| compound | space group | method | result | lab value |
|---|---|---|---|---|
| AlB2-type UB2 | - | revTPSS | V/N 11 Å3/atom | volume 11.28 Å³/atom (diffraction) |
| Be3Al2Si6O18 | P6/mcc | r2SCAN0 | static dielectric constant κ 5 | static permittivity 6.31 (beryl, at about 100 Hz, electrostatic force method) |